{"formula": "Hg1 Pb1 Se4 Sn2", "sg": "No. 10", "xc": "r2SCAN", "V/N [Å3/atom]": 27}
{"formula": "C1 N1 Nb1 W1", "sg": "No. 6", "case": "-0.5% equibiaxial strain in (001)", "xc": "r2SCAN", "V/N [Å3/atom]": 13}
{"formula": "Pb4 Se3 Te1", "sg": "No. 8", "xc": "PBEsol", "remark": "doubtful: the cells may differ in a second way, such as a distortion that only some of them made, so their differences needn't come from the stated change", "V/N [Å3/atom]": 30}
{"formula": "C14H14Cl2N2OCd", "sg": "No. 2", "xc": "HSE06+D3", "V/N [Å3/atom]": 11, "expt.": "volume = 11.64 Å³/atom (293 K, diffraction)"}
{"formula": "Ga4Al3P2As5", "sg": "Imm2", "case": "at 3 GPa", "xc": "HSE06", "V/N [Å3/atom]": 21}
{"formula": "N2 Nb1 Ti1", "sg": "No. 123", "case": "-0.8% equibiaxial strain in (001)", "xc": "PET-MAD-S 1.6 (machine-learned potential)", "V/N [Å3/atom]": 10}
{"formula": "C14H30Cl2N4O8", "sg": "No. 1", "case": "under 1 GPa", "xc": "PET-MAD-S 1.6+D3(BJ) (machine-learned potential)", "V/N [Å3/atom]": 8, "expt.": "C14H30Cl2N4O8 (P1) at ambient pressure: volume = 8.63 Å³/atom (293 K, diffraction)"}
{"formula": "ZrSiSe (zirconium silicon selenide)", "sg": "No. 129", "xc": "PET-OMAD-S (machine-learned potential)", "V/N [Å3/atom]": 18, "expt.": "volume = 18.30 Å³/atom (diffraction)"}
{"formula": "Kr (krypton)", "sg": "No. 225", "xc": "HSE06+D3", "V/N [Å3/atom]": 56}
{"formula": "Hf6 O2 Ti1 Zr1", "sg": "No. 123", "xc": "PBEsol", "V/N [Å3/atom]": 17}
{"formula": "Al6 As3 Ga1 P4", "sg": "No. 160", "case": "+1.6% equibiaxial strain in (0001)", "xc": "GFN1-xTB (tight binding)", "V/N [Å3/atom]": 22}
{"formula": "In1 Pt2 U1", "sg": "No. 225", "xc": "PBEsol", "remark": "not the ground state", "V/N [Å3/atom]": 19}
{"formula": "Ba7 Li2 O40 P12 Pb2", "sg": "No. 2", "xc": "r²SCAN+rVV10", "V/N [Å3/atom]": 14, "expt.": "volume = 14.33 Å³/atom (296 K, diffraction)"}
{"formula": "Mo1 O12 W3", "sg": "No. 47", "case": "+0.8% equibiaxial strain in (010)", "xc": "vdW-DF", "V/N [Å3/atom]": 14}
{"formula": "Ge1 Nb1 Si2 W2", "sg": "No. 38", "xc": "r2SCAN", "V/N [Å3/atom]": 15}
{"formula": "La2Pd4Al3Si", "sg": "P-4m2", "case": "+2.4% biaxial strain in the (100) plane", "xc": "r²SCAN+SOC", "V/N [Å3/atom]": 20}